Crystal & Symmetry & Case & Theory & Volume [A^3/atom] & lab value \\
\hline
CoLa$_{2}$NiRh$_{2}$ & C2/m & - & GGA-PBEsol & 16.8 & - \\
Cd$_{3}$S$_{4}$Sn & P4/mmm & - & vdW-DF3-opt1 & 20.9 & - \\
CdGeAsP & I212121 & - & HSE & 23.9 & - \\
ReB2 & R-3m & -0.8% biaxial strain in the (10-10) plane & BEEF-vdW & 8.9 & unstrained ReB2 (P63/mmc): volume = 9.08 Å³/atom (diffraction) \\
15R-SZn & R3m & -4.5% uniaxial strain along [1-100] & DFT-LDA & 18.7 & unstrained SZn (15-layer polytype, R3m): volume = 19.85 Å³/atom (diffraction) \\
Cu$_{4}$S$_{3}$Se$_{5}$Si$_{2}$Zn$_{2}$ & P1 & - & HSE & 20.3 & - \\
In3Al2N2P3 & R3m & - & PET-OMAD-S (machine-learned potential) & 19.1 & - \\
Sc3As2S & Immm & - & DFT-LDA & 18.5 & - \\
In$_{2}$Rh & I4/mcm & - & SevenNet-0 (machine-learned potential) & 20.8 & - \\
Cu$_{2}$SnY$_{2}$ & Cmmm & - & HSE & 21.5 & - \\
GaSbTi & P4/nmm & - & HSE & 19.1 & - \\
CdSeSnTe & P4mm & - & DFT-LDA & 26.1 & - \\